{"compound": "barium indium tantalate (Ba2InTaO6)", "space_group": "P4/mmm, #123", "method": "DFT (PBE)", "remark": "doubtful", "electron effective mass m* [m0]": 0.47}
{"compound": "HfAuGe", "space_group": "P-62m, #189", "system": "at p = 2 GPa", "method": "AM05", "N(E) within ~0.2 eV of EF [states/eV per atom]": 0.595}
{"compound": "Au2Cl3", "space_group": "R-3c, #167", "method": "SevenNet-l3i5 (machine-learned potential)", "lowest optical phonon frequency at Γ (imaginary shown as negative) [1/cm]": -116.6}
{"compound": "Mg4TiSiO8", "space_group": "F-43m, #216", "method": "r2SCAN meta-GGA", "remark": "doubtful", "electron effective mass m* [m0]": 3.98}
{"compound": "ordered W0.5Mo0.5Te2", "system": "2D form, biaxially strained in plane by +2%", "method": "DFT (PBEsol)", "⟨dNN⟩ [angstrom]": 2.735, "out-of-plane distance between the outermost atoms [angstrom]": 4.094, "shortest center-to-vertex distance in the Te coordination polyhedron [angstrom]": 2.691, "longest center-to-vertex distance in the Te coordination polyhedron [angstrom]": 2.842}
{"compound": "ScSbTe3", "space_group": "R3m, #160", "method": "PBE+D3(BJ)", "mean atomic volume [Å³/atom]": 30}
{"compound": "SrSc2ZrO6", "space_group": "P4/mmm, #123", "method": "DFT (PBEsol)", "electron effective mass m* [m0]": 0.76}
{"compound": "ZrSSe", "space_group": "P3m1, #156", "measured": "ZrSSe (alloy, P-3m1): band gap = 1.32 eV (optical absorption)", "method": "GW (G0W0@PBE)", "computed VBM–CBM gap [eV]": 1.1}
{"compound": "Ge3C", "space_group": "R3m, #160", "method": "r2SCAN meta-GGA", "D_calc [g/cm^3]": 5.535, "⟨dNN⟩ [angstrom]": 2.124, "cell length a [angstrom]": 3.629, "c lattice constant [angstrom]": 18.15, "avg. NN distance at the C site (4 neighbors) [angstrom]": 2.131}
{"compound": "Rb4Co7Ge2", "space_group": "R-3m, #166", "method": "DFT (PBE)", "formation energy per atom [eV per atom]": 0.6}
{"compound": "SnZrSe4", "space_group": "I-4, #82", "system": "+3% equibiaxial strain in (001), other strain components zero", "method": "r2SCAN meta-GGA", "computed minimum direct energy gap [eV]": 1.380}
{"compound": "ordered Mg0.5Cd0.5WO4", "space_group": "P2, #3", "system": "uniaxial strain ε = +3.6% along [001]", "method": "r2SCAN meta-GGA", "energy relative to the unstrained structure [meV/atom]": 8.826, "uniaxial stress (tension positive) [GPa]": 6.858}
{"compound": "wurtzite zinc telluride", "measured": "volume = 27.59 Å³/atom (diffraction)", "method": "DFT-LDA", "mean atomic volume [Å³/atom]": 28}
{"compound": "CaPt2Cd", "space_group": "Fm-3m, #225", "method": "PET-OMat-S (machine-learned potential)", "lowest optical phonon frequency at Γ (imaginary shown as negative) [1/cm]": 61.08}
{"compound": "TiNbVN3", "space_group": "Imm2, #44", "method": "DFT-LDA", "longest center-to-vertex distance in the Ti coordination polyhedron [angstrom]": 2.107}
{"compound": "Na5SbF2", "space_group": "P4/mmm, #123", "system": "at p = 12 GPa", "method": "DFT (PBE)", "N(E) within ~0.2 eV of EF [states/eV per atom]": 0.253}
{"compound": "Ag6STeI2", "space_group": "C2, #5", "system": "uniaxial strain ε = -0.75% along [001]", "method": "DFT (PBE)", "hole conductivity effective mass (directional harmonic mean) [m0]": 0.857, "energy relative to the unstrained structure [meV/atom]": 0.073, "uniaxial stress (tension positive) [GPa]": -0.122}
{"compound": "cubic sodium selenoantimonate", "method": "DFT (PBE)", "remark": "doubtful", "⟨ε∞⟩": 6.014, "directionally averaged long-wavelength refractive index": 2.452}
{"compound": "FePd6Au", "space_group": "P4/mmm", "system": "+1.5% biaxial strain in the (110) plane", "method": "DFT (PBE)", "magnetic moment per atom [μB/atom]": 0.6}
{"compound": "CaMgF4", "space_group": "Cmcm, #63", "method": "DFT (PBEsol)", "remark": "doubtful: it includes the strain energy of another functional's geometry", "formation energy per atom [eV per atom]": -3.6}
{"compound": "CdZnS2", "space_group": "P3m1", "system": "-3.6% uniaxial strain along [0001]", "method": "HSE06@PBE", "computed minimum direct energy gap [eV]": 2.581}
{"compound": "CoZnO2", "space_group": "P3m1", "system": "spins ferromagnetic", "method": "DFT (PBEsol)", "remark": "doubtful", "N(E) within ~0.4 eV of EF [states/eV per atom]": 0.505, "spin polarisation of the electronic states near the Fermi level [%]": -83.38}
{"compound": "4H-ZnS", "space_group": "P63mc", "system": "+0.75% biaxial strain in the (0001) plane", "measured": "unstrained ZnS (phase not stated): electron mass = 0.28 m_e (at Γ)", "method": "PBEsol+U", "electron effective mass m* [m0]": 0.17}
{"compound": "Sc", "space_group": "P6/mmm", "measured": "Sc (P63/mmc): transverse speed of sound = 3.07 km/s; Sc (hex, P63/mmc): Debye temperature = 359 K (low-temperature value)", "method": "DFT (PBEsol)", "transverse elastic wave velocity in the polycrystal [km s⁻¹]": 3.006, "Debye temperature from elastic constants [K]": 348.3}
{"compound": "AsNbS4", "space_group": "Cm, #8", "method": "r2SCAN+D3(BJ)", "avg. NN distance at the As site (6 neighbors) [angstrom]": 2.616}
{"compound": "SiGe7", "space_group": "P-43m", "system": "-1.5% biaxial strain in the (001) plane, other dimensions held", "method": "DFT (PBE)", "⟨dNN⟩ [angstrom]": 2.435, "shortest center-to-vertex distance in the Ge coordination polyhedron [angstrom]": 2.419, "longest center-to-vertex distance in the Ge coordination polyhedron [angstrom]": 2.462}
{"compound": "ThZr2O6", "space_group": "P-31m, #162", "method": "r2SCAN meta-GGA", "low-frequency dielectric constant": 25}
{"compound": "NiCr2S4", "space_group": "Fd-3m", "measured": "NiCr2S4 (monoclinic, C2/m): ordered moment = 2 μB (for Cr, neutron diffraction)", "method": "DFT (PBEsol)", "remark": "doubtful", "N(E) within ~0.4 eV of EF [states/eV per atom]": 0.511, "spin polarisation of the electronic states near the Fermi level [%]": 60.29, "largest local spin magnetic moment μ_spin [Bohr magnetons]": 2.466}
{"compound": "α-cesium tin bromide", "system": "ε_biax = -0.5% in the (110) plane", "method": "DFT-LDA", "mean atomic volume [Å³/atom]": 37}
{"compound": "HfPtS4", "space_group": "P2/m, #10", "system": "-4.5% [001] uniaxial strain, lateral dimensions fixed", "method": "GW (G0W0@PBE)", "computed VBM–CBM gap [eV]": 1.3}
{"compound": "CsCl-type MgRh", "space_group": "Pm-3m, #221", "method": "MS2", "computed VBM–CBM gap [eV]": 0.0}
{"compound": "sodium nitride (Na3N)", "space_group": "P6/mmm, #191", "system": "[0001], [1-100] shear strain component = +1.12%", "method": "SevenNet-0 (machine-learned potential)", "energy relative to the unstrained structure [meV/atom]": 0.120, "σ_shear [GPa]": 0.164}